Computed values

CsLaCdTe₃ [Cmcm] by r²SCAN+rVV10 => mean atomic volume 39.3 A^3/atom [measured: volume 39.28 Å³/atom (293 K, diffraction)]
tellurium tetrafluoride (TeF₄) [P2₁2₁2₁] by r²SCAN+rVV10 => mean atomic volume 14.2 A^3/atom [measured: volume 16.07 Å³/atom (diffraction)]
LaCoSeO6 [P312] by r²SCAN+U => mean atomic volume 12.1 A^3/atom
strontium aluminum niobate (Sr₂AlNbO₆) [Fm3̄m] by r2SCAN => mean atomic volume 11.8 A^3/atom
ordered Hf₀.₈Ti₀.₂C [I4/m] by r2SCAN => mean atomic volume 12.1 A^3/atom
NaInSi₂O₆ pyroxene by r2SCAN => mean atomic volume 11.7 A^3/atom [measured: volume 11.59 Å³/atom (diffraction)]
NaSc(BH4)4 [Cmcm] by r2SCAN => mean atomic volume 9.7 A^3/atom
AuScTe₂ [P4̄2₁m] by r²SCAN+rVV10 => mean atomic volume 25.6 A^3/atom
ordered Hf₀.₅Zr₀.₅C [R3̄m] by r2SCAN => mean atomic volume 12.8 A^3/atom
CaSn3Se4 [Cmmm] by r²SCAN+rVV10 => mean atomic volume 26.9 A^3/atom
NaLaSe₂ [R3̄m] by r²SCAN+rVV10 => mean atomic volume 28.0 A^3/atom
Ti₄As₃ [I4̄3d] by r2SCAN => mean atomic volume 16.1 A^3/atom
Mo2BC [Cmcm] by r2SCAN => mean atomic volume 10.3 A^3/atom
AuO [C2/c] by r2SCAN => mean atomic volume 16.0 A^3/atom
Cu₂CdSiTe₂Se₂ [Fmm2] by r²SCAN+rVV10 => mean atomic volume 24.8 A^3/atom
LiBiO₂ [Ibam] by r²SCAN+rVV10 => mean atomic volume 14.0 A^3/atom [measured: volume 14.51 Å³/atom (diffraction)]
PbB4O7 [Pmn21] by r2SCAN => mean atomic volume 8.6 A^3/atom [measured: volume 8.58 Å³/atom (293 K, diffraction)]
Ag₂HgSnTe₃S [Cm] by r²SCAN+rVV10 => mean atomic volume 30.6 A^3/atom
gallium(III) telluride (Ga₂Te₃) [Cc] by r²SCAN+rVV10 => mean atomic volume 31.2 A^3/atom
InGeO₃ [P3̄1m] by r2SCAN => mean atomic volume 14.6 A^3/atom
BaBe(PO₄)F [Cc] by r2SCAN => mean atomic volume 12.4 A^3/atom [measured: BaBe(PO4)F (P1): volume 12.49 Å³/atom (diffraction)]
magnesium dititanate (MgTi₂O₅) [Cmc2₁] by r2SCAN => mean atomic volume 11.3 A^3/atom [measured: MgTi2O5 (Cmcm): volume 11.37 Å³/atom (diffraction)]
AgIn₄AlTe₈ [P4̄2m] by r²SCAN+rVV10 => mean atomic volume 34.3 A^3/atom
PbF4 [I4/mmm] by r²SCAN+rVV10 => mean atomic volume 14.1 A^3/atom [measured: volume 14.48 Å³/atom (diffraction)]